DFT results

Q: What does PET-OMat-S (machine-learned potential) give for ZrRu2Nb2N5 (Imm2)?
A: The lowest q = 0 optical phonon frequency ν_opt (minus sign if imaginary) is -206.9 1/cm.

Task: estimate the PBE+D3 result for Al2B2N3As (P3m1) (cell parameters taken from Al2B2N3P).
Answer: electronic density of states near the Fermi level (within about 0.4 eV) 0.097 states/eV per atom

Q: What does DFT-PBEsol give for Al3NiRu2 (Cmmm) (under biaxial strain of -0.75% in the (001) plane)?
A: The volume is 13 Å3/atom.

Task: estimate the r²SCAN+rVV10 result for FeCr2O4 (Fd-3m) (-2% biaxial strain in the (001) plane).
Answer: calculated energy band gap 0.0 eV
In the lab, unstrained FeCr2O4 (Fddd) shows a band gap of 2.5 eV (single crystal, 10 K, optical conductivity onset from reflectivity).

Q: What does DFT (LDA) give for wurtzite aluminum phosphide (P6_3mc)?
A: The volume is 20 Å3/atom.

Q: What does DFT-PBE give for Zn2HfSr (P4/mmm) (-2% strain applied along the [001] axis)?
A: The unit-cell edge length a is 3.505 Å, the unit-cell edge length c is 7.302 Å, the density ρ is 7.347 g cm⁻³, the average distance from each atom to its closest neighbor is 2.979 Å, the minimum first-shell distance around Zn is 2.864 Å and the maximum distance from Zn to its first-shell neighbors is 2.873 Å.

Task: estimate the DFT-PBEsol result for L12 Ni3Fe (Pm-3m).
Answer: DOS at the Fermi level 0.764 states/eV per atom, spin polarization around the Fermi energy -60.74 % and largest on-site spin moment 2.863 μB
Experimentally, it has an ordered moment of 2.97 μB (Cu3Au type (L1_2), for Fe, 298 K, neutron diffraction and magnetization).

Task: estimate the vdW-DF-cx result for beta-cobalt.
Answer: magnetization M 1.6 μB per atom
Experiment gives it a saturation moment per atom of 1.7 μB (close-packed cubic).

Task: estimate the DFT-PBE result for Ga2Ni3Sb2 (C2/m) (-1.5% strain applied along the [100] axis).
Answer: volume 17 Å3/atom

Q: What does DFT-PBEsol give for NaAlTe2 (I4/mcm) (-1.5% biaxial strain in the (001) plane)?
A: The unit-cell edge length a is 7.998 Å, the unit-cell edge length c is 6.808 Å, the density ρ is 4.654 g cm⁻³, the average distance from each atom to its closest neighbor is 2.833 Å, the minimum first-shell distance around Te is 2.645 Å and the maximum distance from Te to its first-shell neighbors is 2.645 Å.
Experiment gives unstrained NaAlTe2 (I4/mcm) a = 8.31 Å.

Task: estimate the PBE+U result for CoCu2KF7 (C2/c).
Answer: magnetization M 0.0 μB per atom

Task: estimate the DFT-PBE result for boron nitride (F-43m) (under biaxial strain of -2.4% in the (001) plane).
Answer: ΔE vs. the undeformed cell 19.86 meV atom⁻¹ and mean in-plane stress (negative in compression) -22.95 GPa

Task: estimate the PET-OMAD-S (machine-learned potential) result for Cu2Au (P-3m1).
Answer: lowest q = 0 optical phonon frequency ν_opt (minus sign if imaginary) 74.89 1/cm

Q: What does GW (G₀W₀@PBE) give for zirconium tetrachloride (P2/c) (under 3 GPa pressure)?
A: The calculated energy band gap is 5.3 eV.

Q: What does SevenNet-l3i5 (machine-learned potential) give for Ni2Co3Fe5 (Cmmm) (under biaxial strain of -1% in the (001) plane)?
A: The ΔE vs. the undeformed cell is 1.547 meV atom⁻¹ and the mean in-plane stress (negative in compression) is -2.276 GPa.

Task: estimate the PBE+D3 result for orthorhombic magnesium silicon nitride (Pna2_1).
Answer: hole eff. mass (directional harmonic avg.) 1.394 mₑ